Simulation summary

## SeBr (space group Aea2), +1.6% biaxial strain in the (010) plane
HSE06@PBE results
theoretical electronic band gap: 1.6 eV

## ilmenite-type CaSnO3
LDA (VWN) results
theoretical electronic band gap: 3.0 eV
experimental value: band gap 4.4 eV (powder, optical absorption)

## CdHgSnTe4 (space group I-4, #82)
PBEsol results
remark: doubtful: the gap is so narrow that the bands may be crossed or inverted
theoretical electronic band gap: 0.1 eV

## Ag6Cu6Sn3Sb (space group Pmm2, #25), (001)-plane biaxial strain: -1.5%
PBEsol results
theoretical electronic band gap: 0.0 eV

## ZrO2 (space group P42/nmc, #137)
GW (G0W0 from PBE) results
theoretical electronic band gap: 5.5 eV
experimental value: band gap 5.8 eV (tetragonal)

## CsKTeCl6 (space group F-43m), +2% uniaxial strain along [110]
HSE06@PBE results
theoretical electronic band gap: 3.5 eV

## WMoS4 (space group P-3m1, #164), (0001)-plane biaxial strain: +1.5%
revPBE results
theoretical electronic band gap: 0.7 eV
experimental value: unstrained WMoS4 (alloy, P63/mmc): band gap 1.4 eV (photoluminescence at ambient conditions)

## Li7Ge2 (space group Cmmm), on the lattice of Li7Sn2
rev-vdW-DF2 results
theoretical electronic band gap: 0.0 eV

## TiPtS3Se, nanosheet
r2SCAN results
theoretical electronic band gap: 1.0 eV

## Zr3SiO8 (space group P-43m)
HSE06@PBE results
theoretical electronic band gap: 5.9 eV

## anatase TiO2 (space group I41/amd, #141), (110)-plane biaxial strain: +1%
PBE0 results
theoretical electronic band gap: 4.3 eV
experimental value: unstrained TiO2 (anatase, I41/amd): band gap 3.2 eV (bulk value)

## NdPt3 (space group Pm-3m, #221)
PBEsol results
theoretical electronic band gap: 0.0 eV

## Ge2SbAsTe5 (space group P3m1, #156), (0001)-plane biaxial strain: +1%
PBEsol results
theoretical electronic band gap: 0.0 eV

## Sr2CaTi3O9 (space group P4/mmm), at 4.5 GPa
PBEsol results
theoretical electronic band gap: 1.9 eV

## Hf2ZrWN4 (space group P2/m, #10)
r2SCAN+rVV10 results
theoretical electronic band gap: 0.0 eV

## cubic perovskite CsCdF3, (001) biaxial strain, ε∥ = +2%, ε⊥ = 0
HSE06@PBE results
theoretical electronic band gap: 5.2 eV

## SiGe (space group P3m1, #156)
HSE06 results
theoretical electronic band gap: 1.0 eV
experimental value: Si0.5Ge0.5 (alloy, amorphous): optical gap 1.45 eV (film, hydrogenated a-Si,Ge:H, about 50 at.% Ge, glow discharge, Tauc plot)

## Zn4S3Se (space group P3m1, #156), +1.2% shear, axes [0001] and [1-100]
HSE06@PBE results
theoretical electronic band gap: 2.5 eV

## CsBC7 (space group Amm2)
PBE results
theoretical electronic band gap: 0.4 eV

## Ge2Si3C5 (space group P3m1, #156), (0001)-plane biaxial strain: +3%
PBEsol results
theoretical electronic band gap: 1.7 eV

## ZrMo3N4 (space group Cmmm)
HSE03 results
theoretical electronic band gap: 0.0 eV

## Zr6CO (space group P312)
PBE results
theoretical electronic band gap: 0.0 eV

## Pb2HfZrO6 (space group Fm-3m, #225)
LDA results
theoretical electronic band gap: 2.3 eV

## SnPtS2Se2 (space group P3m1, #156)
r2SCAN+D3(BJ) results
theoretical electronic band gap: 0.6 eV

## LuAuSn (space group F-43m, #216), external pressure of 1 GPa
r2SCAN results
remark: doubtful: so small a gap may close between the k-points
theoretical electronic band gap: 0.1 eV

## GeBi2Sb2Te7 (space group P3m1, #156)
PBEsol results
theoretical electronic band gap: 0.3 eV

## HfZrTiN3 (space group C2/m, #12), (001)-plane biaxial strain: +0.5%
TPSS results
theoretical electronic band gap: 0.0 eV

## WVS2Te2 (space group P-6m2, #187)
r2SCAN+rVV10 results
theoretical electronic band gap: 0.0 eV

## Sc2AlN3 (space group I4/mmm), +2% uniaxial strain along [110]
r2SCAN0 results
theoretical electronic band gap: 2.4 eV

## Cs2Nb2I3Br3 (space group Amm2, #38), (001)-plane biaxial strain: -0.5%
PBE results
theoretical electronic band gap: 0.7 eV

## Pt4GeSi3 (space group Pm), +1% biaxial strain in the (010) plane
MS2 results
theoretical electronic band gap: 0.0 eV

## orthorhombic perovskite SrZrO3 (space group Pnma, #62)
HSE06@PBE results
theoretical electronic band gap: 5.6 eV